First-principles data

## NbWCo8 [P4/m]
WC results
density of electronic states g(E) within roughly 0.2 eV on either side of the Fermi level: 1.241 states/eV per atom
spin polarization around the Fermi energy: -43.48 %
maximum atom-resolved spin moment: 1.278 μ_B

## MoHfN2 [No. 187]
SCAN results
density of electronic states g(E) within roughly 0.2 eV on either side of the Fermi level: 0.350 states/eV per atom

## Cu3Ni2 [No. 71], +2% biaxial (100) strain at constant perpendicular cell length
HISS results
remark: doubtful: the cells may be in different spin or electronic states, so their differences needn't come from the stated change
density of electronic states g(E) within roughly 0.2 eV on either side of the Fermi level: 0.241 states/eV per atom
spin polarization around the Fermi energy: -13.98 %
maximum atom-resolved spin moment: 0.986 μ_B
strain energy per atom: 44.39 meV/atom

## Pd3C [No. 167], cell parameters taken from Ni3C
DFT-PBEsol results
density of electronic states g(E) within roughly 0.2 eV on either side of the Fermi level: 0.405 states/eV per atom

## V2NbSi6 [No. 21], cell parameters taken from NbV2Ge6
SOGGA results
density of electronic states g(E) within roughly 0.2 eV on either side of the Fermi level: 0.537 states/eV per atom

## Pd5YS [No. 123]
DFT-HSE06 results
density of electronic states g(E) within roughly 0.2 eV on either side of the Fermi level: 0.328 states/eV per atom

## Ag3Au2 [No. 139]
MS-PBEl results
density of electronic states g(E) within roughly 0.2 eV on either side of the Fermi level: 0.285 states/eV per atom
total energy with respect to the R-3m structure: -10.62 meV/atom

## Ir2GeB2 [No. 139]
SCAN results
density of electronic states g(E) within roughly 0.2 eV on either side of the Fermi level: 0.343 states/eV per atom

## InCuMn2 [No. 216]
PBEsol+SOC results
density of electronic states g(E) within roughly 0.2 eV on either side of the Fermi level: 0.603 states/eV per atom
maximum atom-resolved spin moment: 3.238 μ_B
magnitude of the largest atomic orbital magnetic moment: 0.009 μ_B

## Pd7Ir [No. 225]
vdW-DF2 results
density of electronic states g(E) within roughly 0.2 eV on either side of the Fermi level: 1.982 states/eV per atom
arithmetic mean of the Voigt and Reuss shear moduli: 34.32 GPa
Hill-averaged Young's modulus: 94.55 GPa
single-crystal elastic constant C11: 151.3 GPa
single-crystal elastic constant C12: 117.1 GPa
single-crystal elastic constant C44: 54.49 GPa

## CsCl-type NiO
DFT-PBEsol results
remark: not the ground state; doubtful: the cell isn't fully relaxed
density of electronic states g(E) within roughly 0.2 eV on either side of the Fermi level: 1.140 states/eV per atom
⟨v_F⟩: 2.149 10⁵ m/s
spin polarization around the Fermi energy: -45.37 %
maximum atom-resolved spin moment: 1.418 μ_B
expt.: NiO (Fm-3m): ordered moment 2.2 μB (for Ni, 300 K, magnetic X-ray scattering)

## SnCuAg [No. 139]
SCAN results
density of electronic states g(E) within roughly 0.2 eV on either side of the Fermi level: 0.306 states/eV per atom

## Heusler GaMnCo2 [No. 225]
AM05 results
density of electronic states g(E) within roughly 0.2 eV on either side of the Fermi level: 0.566 states/eV per atom
⟨v_F⟩: 1.875 10⁵ m/s
spin polarization around the Fermi energy: 74.09 %
maximum atom-resolved spin moment: 2.674 μ_B
expt.: ordered moment 3 μB (L21, for Mn)

## ReTi2S3Se3 [No. 8], cell parameters taken from Hf2ReS3Se3
rVV10 results
density of electronic states g(E) within roughly 0.2 eV on either side of the Fermi level: 0.347 states/eV per atom

## Gd2CoAl4Ge2 [I4/mmm]
DFT-r2SCAN results
density of electronic states g(E) within roughly 0.2 eV on either side of the Fermi level: 0.271 states/eV per atom
spin polarization around the Fermi energy: -14.18 %
maximum atom-resolved spin moment: 6.851 μ_B

## IrBa2S6 [No. 225]
SCAN results
density of electronic states g(E) within roughly 0.2 eV on either side of the Fermi level: 1.171 states/eV per atom

## C15 Ni2Y
DFT-PBEsol results
density of electronic states g(E) within roughly 0.2 eV on either side of the Fermi level: 0.514 states/eV per atom

## Tl2PdF5 [No. 123]
DFT-r2SCAN results
density of electronic states g(E) within roughly 0.2 eV on either side of the Fermi level: 0.068 states/eV per atom

## Ga2Zn2YCa [No. 164], +1% (0001) biaxial strain
DFT-r2SCAN results
density of electronic states g(E) within roughly 0.2 eV on either side of the Fermi level: 0.371 states/eV per atom
strain energy per atom: 1.855 meV/atom
average in-plane stress (σ_xx + σ_yy)/2 (tensile > 0): 1.432 GPa

## Fe2YGe2 [No. 139]
PBEsol+SOC results
density of electronic states g(E) within roughly 0.2 eV on either side of the Fermi level: 0.972 states/eV per atom
maximum atom-resolved spin moment: 0.553 μ_B
magnitude of the largest atomic orbital magnetic moment: 0.016 μ_B

## In4BiS3 [I4/mmm], at 1.5 GPa
DFT (LDA) results
density of electronic states g(E) within roughly 0.2 eV on either side of the Fermi level: 0.366 states/eV per atom

## Ru3IrZr2 [No. 166], +1.5% biaxial (0001) strain at constant perpendicular cell length
DFT-r2SCAN results
remark: doubtful: the average over energy may be far from the value at the Fermi level itself, and can even change the other way
density of electronic states g(E) within roughly 0.2 eV on either side of the Fermi level: 1.125 states/eV per atom

## InGa3N3Sb [P3m1]
DFT (LDA) results
density of electronic states g(E) within roughly 0.2 eV on either side of the Fermi level: 0.174 states/eV per atom

## Ti2NbAl5 [I4/mmm], +4.5% shear strain between [100] and [001]
DFT-r2SCAN results
density of electronic states g(E) within roughly 0.2 eV on either side of the Fermi level: 0.574 states/eV per atom
strain energy per atom: 11.67 meV/atom
shear stress σ_s: 5.213 GPa

## Ni2Ge [No. 189]
DFT-r2SCAN results
density of electronic states g(E) within roughly 0.2 eV on either side of the Fermi level: 0.344 states/eV per atom

## UAsTe [No. 129]
AM05+SOC results
density of electronic states g(E) within roughly 0.2 eV on either side of the Fermi level: 1.900 states/eV per atom
maximum atom-resolved spin moment: 1.685 μ_B
magnitude of the largest atomic orbital magnetic moment: 2.781 μ_B
expt.: UAsTe (I4/mmm): ordered moment 1.59 μB (for U, 4.2 K, neutron powder diffraction)

## NbZr3HfN5 [No. 44]
DFT-PBEsol results
density of electronic states g(E) within roughly 0.2 eV on either side of the Fermi level: 0.352 states/eV per atom

## GaIn3Sb4 [No. 166]
DFT-r2SCAN results
density of electronic states g(E) within roughly 0.2 eV on either side of the Fermi level: 0.591 states/eV per atom

## GaIr4Ca2Si3 [No. 115]
TPSS results
density of electronic states g(E) within roughly 0.2 eV on either side of the Fermi level: 0.384 states/eV per atom

## NiCo3 [No. 187], at 8 GPa
TPSS results
density of electronic states g(E) within roughly 0.2 eV on either side of the Fermi level: 0.872 states/eV per atom
⟨v_F⟩: 3.247 10⁵ m/s
spin polarization around the Fermi energy: -68.40 %
maximum atom-resolved spin moment: 1.712 μ_B

## PtZrMg [No. 189]
DFT (LDA) results
density of electronic states g(E) within roughly 0.2 eV on either side of the Fermi level: 0.733 states/eV per atom

## Zn2La [No. 74], +1.5% (010) biaxial strain
AM05 results
density of electronic states g(E) within roughly 0.2 eV on either side of the Fermi level: 0.830 states/eV per atom
strain energy per atom: 2.141 meV/atom
average in-plane stress (σ_xx + σ_yy)/2 (tensile > 0): 1.174 GPa